Calculated properties

HfTi3Si8 [Amm2], -3% biaxial strain in the (100) plane, other dimensions held
functional: DFT (PBEsol)
average nearest-neighbor distance: 2.466 angstrom
minimum first-shell distance around Si: 2.358 angstrom
d_max from Si to its first coordination shell: 3.046 angstrom

cadmium tin arsenide [No. 166]
functional: r2SCAN+D3(BJ)
electronic DOS in a window of about ±0.2 eV centered on the Fermi energy: 0.520 states/eV per atom
Fermi-surface average of vF: 7.689 10⁵ m/s

MgGeTi2O6 [No. 146]
functional: TPSS
remark: doubtful: it includes the strain energy of another functional's geometry
heat of formation: -2.59 eV per atom

Pd2AuAgZn2 [No. 187]
functional: SevenNet-l3i5 (machine-learned potential)
remark: without LO-TO splitting
ω_max(Γ): 192 cm^-1

nickel tungstate [No. 13], -1.5% uniaxial strain parallel to [001]
functional: PET-OMat-S (machine-learned potential)
cell volume per atom: 11.1 A^3/atom
experiment: unstrained NiWO4 (P2/c): volume 10.65 Å³/atom (diffraction)

strontium zirconate [No. 99]
functional: MACE-MPA-0 (machine-learned potential)
energy relative to the Amm2 phase: -1.14 meV atom⁻¹

Co4Cu3Al7 [No. 156]
functional: DFT (PBE)
cell volume per atom: 13.2 A^3/atom

InNaO [No. 123]
functional: LAK
computed energy band gap: 0.00 eV

w-aluminum nitride, cell parameters taken from GaN
functional: PBE0
computed energy band gap: 5.57 eV
experiment: unstrained AlN (P63mc): band gap 6.28 eV

Ga3Al2P2Sb3 [No. 8]
functional: DFT (PBEsol)
hole eff. mass (directional harmonic avg.): 0.243 m_e

Sc2AlP3 [No. 187], at 10 GPa
functional: DFT (r2SCAN)
electronic DOS in a window of about ±0.2 eV centered on the Fermi energy: 0.160 states/eV per atom

OsBC [No. 186]
functional: DFT (PBE)
lattice parameter a: 2.762 angstrom
c lattice constant: 8.005 angstrom
density ρ: 13.38 g cm⁻³
average nearest-neighbor distance: 1.810 angstrom

Y4Sc2InGaN8 [No. 8], under biaxial strain of -2.4% in the (001) plane
functional: DFT (PBEsol)
lattice parameter a: 21.25 angstrom
unit-cell edge length b: 3.224 angstrom
c lattice constant: 5.825 angstrom
density ρ: 6.214 g cm⁻³
average nearest-neighbor distance: 2.245 angstrom
minimum first-shell distance around Ga: 2.171 angstrom

sodium niobate [No. 160]
functional: PET-OMAD-S (machine-learned potential)
remark: doubtful: the cell is unstable against strain in DFT
elastic stiffness c11: 232.0 GPa
elastic stiffness c12: 112.8 GPa
elastic stiffness c13: 97.39 GPa
elastic stiffness c33: 214.1 GPa
elastic stiffness c44: 1.99 GPa

WSTe [No. 187]
functional: PBE+D3(BJ)
density ρ: 9.259 g cm⁻³
average nearest-neighbor distance: 2.572 angstrom
lattice parameter a: 3.312 angstrom
c lattice constant: 12.97 angstrom
mean distance between the tungsten site and the 6 closest atoms: 2.572 angstrom

SnSi11 [Cm], +1.5% biaxial strain in the (001) plane
functional: DFT (PBE)
computed energy band gap: 0.26 eV